{"compound": "marcasite iron ditelluride", "space_group": "Pnnm", "method": "PET-OMAD-S (machine-learned potential)", "remark": "without LO-TO splitting", "top zone-centre optical mode [cm-1]": 263}
{"compound": "bcc barium", "experiment": "bulk modulus 10.3 GPa (bcc)", "method": "PET-OMAD-S (machine-learned potential)", "bulk modulus B [GPa]": 7}
{"compound": "LiAlSi", "space_group": "P4/nmm", "method": "GGA-PBEsol", "remark": "doubtful", "phonon-limited in-plane resistivity ρab at 300 K [μΩ·cm]": 60.02, "λ": 0.371, "electron MFP at 300 K [nm]": 6.381}
{"compound": "ScAlN2", "space_group": "P-4m2", "system": "+0.75% biaxial strain in the (100) plane", "method": "GLLB-SC", "harmonic average of the effective mass of holes over crystal directions [m_e]": 2.496}
{"compound": "wurtzite aluminum antimonide", "experiment": "AlSb (F-43m): volume 28.86 Å³/atom (diffraction)", "method": "GGA-PBEsol", "cell volume per atom [A^3/atom]": 29.3}
{"compound": "MgAl2O4 spinel", "space_group": "Fd-3m", "system": "-2% uniaxial strain along [001]", "experiment": "unstrained MgAl2O4 (Fd-3m): volume 9.87 Å³/atom (diffraction)", "method": "PET-OMAD-S (machine-learned potential)", "cell volume per atom [A^3/atom]": 9.5}
{"compound": "MoCo2Ag", "space_group": "P4/mmm", "method": "GGA-PBEsol", "cell volume per atom [A^3/atom]": 12.8}
{"compound": "hcp cadmium", "system": "at p = 3 GPa", "experiment": "Cd (P63/mmc) at ambient pressure: bulk modulus 46.7 GPa (300 K)", "method": "GGA-PBEsol", "bulk modulus B [GPa]": 73}
{"compound": "tetragonal MoS₄Sr", "space_group": "I4₁/a", "method": "GGA-PBEsol", "harmonic average of the effective mass of holes over crystal directions [m_e]": 1.135, "Voigt–Reuss–Hill shear modulus [GPa]": 10.38, "E_Hill [GPa]": 28.54, "elastic stiffness constant C11 [GPa]": 57.23, "elastic stiffness constant C12 [GPa]": 30.93}
{"compound": "tetragonal AlN₂Ti", "space_group": "P4̄m2", "method": "GGA-PBE", "Debye temperature (elastic) [K]": 697.4}
{"compound": "Zn2STe", "space_group": "P3m1", "system": "+3% biaxial strain in the (0001) plane", "method": "PBEsol on HSE06 bands + SOC", "300 K electron mobility averaged over x, y and z [cm²/Vs]": 368.7, "mean μe in the strained plane at 300 K [cm²/Vs]": 345.5, "μe,⊥(300 K) along the strain-plane normal [cm²/Vs]": 415.0, "one-third of the trace of the hole mobility tensor at 300 K [cm²/Vs]": 119.2, "average hole mobility in the strained plane at 300 K [cm²/Vs]": 164.1, "hole mobility perpendicular to the strained plane at 300 K [cm²/Vs]": 29.34}
{"compound": "Ba2PI", "space_group": "R-3m", "method": "GGA-PBEsol", "calculated bandgap [eV]": 1.12}
{"compound": "hcp Sn", "space_group": "P63/mmc", "method": "r²SCAN", "D(E) averaged from about 0.2 eV below to about 0.2 eV above EF [states/eV per atom]": 0.496, "directionally averaged bare plasma frequency [eV]": 10.39, "ab-plane unscreened plasma frequency [eV]": 10.35, "c-axis unscreened plasma energy [eV]": 10.48, "directionally averaged resistivity–mean free path product [10⁻¹⁶ Ω m²]": 6.974, "ρλ perpendicular to the c-axis [10⁻¹⁶ Ω m²]": 7.063}
{"compound": "fluorite-type strontium chloride", "experiment": "thermal conductivity 2.3 W/(m K) (300 K)", "method": "GGA-PBEsol", "lowest optical-branch frequency at the BZ center (negative for an imaginary mode) [cm-1]": 141.3, "lattice thermal conductivity at 300 K, averaged over x, y and z [W m-1 K-1]": 2.791, "average κL at 300 K (isotopically pure) [W m-1 K-1]": 2.813}
{"compound": "kotulskite (palladium monotelluride)", "system": "(0001) plane strained biaxially by +1.5%", "method": "r²SCAN", "D(E) averaged from about 0.2 eV below to about 0.2 eV above EF [states/eV per atom]": 0.495, "Fermi-surface average of vF [10⁵ m/s]": 5.983, "directionally averaged bare plasma frequency [eV]": 5.770, "ab-plane unscreened plasma frequency [eV]": 5.257, "c-axis unscreened plasma energy [eV]": 6.679, "directionally averaged resistivity–mean free path product [10⁻¹⁶ Ω m²]": 9.658}
{"compound": "beta1-NiZn", "space_group": "P4/mmm", "method": "GGA-PBEsol", "D(E) averaged from about 0.2 eV below to about 0.2 eV above EF [states/eV per atom]": 0.294, "Fermi-surface average of vF [10⁵ m/s]": 7.803, "Voigt–Reuss–Hill shear modulus [GPa]": 70.46, "E_Hill [GPa]": 186.1, "elastic stiffness constant C11 [GPa]": 261.3, "elastic stiffness constant C12 [GPa]": 100.2}